First-principles data

C15 Ir₂Nd by DFT-HSE06 -> net magnetic moment μ 1.05 μB per atom; vs expt.: saturation moment per atom 0.533 μB (MgCu2 type, 0 K)
Mo₄N₃ [R3̄m, #166] by DFT-HSE06 -> cell volume per atom 10.6 Å^3/atom
ZnIrBa₂O₆ [Fm3̄m, #225], at 6 GPa by DFT-HSE06 (remark: not the ground state) -> cell volume per atom 12.7 Å^3/atom
SnCu₂Ag [I4̄m2, #119], in the unit cell of AgCu₂Al by DFT-r2SCAN -> density of states within about 0.2 eV of the Fermi energy 0.221 states/eV per atom, mean magnitude of the group velocity on the Fermi surface 11.27 10⁵ m/s, unscreened plasma energy averaged over polarisation directions 8.072 eV, in-plane Drude plasma frequency 8.093 eV, intraband plasma energy for polarisation parallel to the c axis 8.031 eV, direction-averaged ρλ 9.851 10⁻¹⁶ Ω m²
Fe₅Hf [Cmmm, #65] by DFT-r2SCAN -> lowest optical-branch frequency at the BZ center (negative for an imaginary mode) 123.2 cm^-1
Ni₂RhTi [P4/mmm, #123] by PBEsol+DMFT -> largest persistent d-electron local moment in the paramagnet 0.161 Bohr magnetons, largest instantaneous d-shell magnetic moment 1.588 Bohr magnetons, effective mass enhancement 1.531
RbAg2RhF6 [R-3], +1.6% biaxial strain in the (11-20) plane, other dimensions held by r2SCANh -> calculated minimum direct energy gap 3.391 eV
Zn2Hg3Te5 [I-4m2] by GW (G0W0 from r2SCAN) -> calculated band gap 0.70 eV
GeC [P4₂/mnm, #136] by DFT-HSE06 -> lowest optical-branch frequency at the BZ center (negative for an imaginary mode) 85.39 cm^-1
KTlSn2Br6 [R3] by DFT-HSE06 -> calculated band gap 3.04 eV
Hf2Nb4CN5 [P3m1] by MS1 -> density of states within about 0.4 eV of the Fermi energy 0.361 states/eV per atom
ZnFeY₂C [P4/mmm, #123], +2.4% [110] uniaxial strain by vdW-DF3-opt1 -> calculated band gap 0.00 eV
SnO₂ [C2/m, #12] by DFT-r2SCAN (remark: without LO-TO splitting) -> highest Γ-point phonon frequency 893 cm^-1; vs expt.: SnO2 (rutile, P42/mnm): highest zone-centre phonon 776 cm⁻¹ (B2g Raman)
Y₂MgF₈ [C2/m, #12], +1.5% [010] uniaxial strain by DFT-HSE06 -> calculated band gap 9.54 eV
Cu₄CdMgO₆ [Pmm2, #25] by DFT-PBEsol (remark: doubtful: a missing or small moment may come from starting with too little spin, or none) -> density of states within about 0.4 eV of the Fermi energy 0.324 states/eV per atom
HgLiRbF₆ [P312, #149] by HSE03 -> lowest optical-branch frequency at the BZ center (negative for an imaginary mode) -525.9 cm^-1
ZrSiC₂ [P6₃mc, #186] by GLLB-SC -> hole effective mass (harmonic mean over directions) 0.412 m_0
cubic perovskite NbBaO₃ [Pm3̄m, #221] by DFT-PBEsol -> density of states within about 0.2 eV of the Fermi energy 0.241 states/eV per atom
GaZn₂LiSr [Imm2, #44] by HSE12+SOC -> density of states within about 0.2 eV of the Fermi energy 0.428 states/eV per atom
KBiSSe [R3m] by DSH -> calculated minimum direct energy gap 2.548 eV
V₃NbSc₄Si₄ [I4̄2m, #121] by MACE-MPA-0 (machine-learned potential) -> highest Γ-point phonon frequency of the simulation cell 325.0 cm^-1
RuW [Cmmm, #65] by PBEsol+DMFT -> calculated band gap 0.00 eV; vs expt.: RuW (phase not stated): band gap 0 eV (a metal, no gap)
RbLiCdTe2 [I-4m2] by DFT-PBEsol -> lowest optical-branch frequency at the BZ center (negative for an imaginary mode) 51.48 cm^-1, ⟨ε_∞⟩ 6.182, isotropically averaged refractive index n(λ → ∞) 2.486
BiInS₃ [Pnma, #62] by DFT-r2SCAN -> ⟨ε_∞⟩ 8.419, isotropically averaged refractive index n(λ → ∞) 2.902
PbLi₂Se₃ [Imm2, #44] by DFT-PBEsol (remark: doubtful: two programs disagree under PBEsol) -> hole effective mass (harmonic mean over directions) 0.363 m_0
IrTa [Cmmm, #65] by HSE12s -> cell volume per atom 15.8 Å^3/atom; vs expt.: IrTa (Pmma): volume 15.47 Å³/atom (diffraction)
FePd₃Mn₄ [P4/mmm, #123] by DFT-HSE06 -> calculated band gap 0.00 eV
IrNaSe₂ [R3̄m, #166] by GAM -> E_f -0.34 eV atom⁻¹
Rb₂H₂S [C2/c, #15] by PET-MAD-S 1.6 (machine-learned potential) (remark: without LO-TO splitting) -> highest Γ-point phonon frequency 4386 cm^-1
Pb3CdSTe3 [Amm2] by DFT-r2SCAN -> lowest optical-branch frequency at the BZ center (negative for an imaginary mode) 30.89 cm^-1
HfSrO₃ [Cmcm, #63], (001) plane strained biaxially by +2% by DFT-HSE06 -> calculated minimum direct energy gap 5.637 eV; vs expt.: HfSrO3 (Pnma): band gap 6.1 eV (film, spectroscopic ellipsometry)
Ca₆S₅Se [C2/m, #12], at 8 GPa by DFT-r2SCAN -> lowest optical-branch frequency at the BZ center (negative for an imaginary mode) 139.8 cm^-1, ⟨ε_∞⟩ 4.940, isotropically averaged refractive index n(λ → ∞) 2.223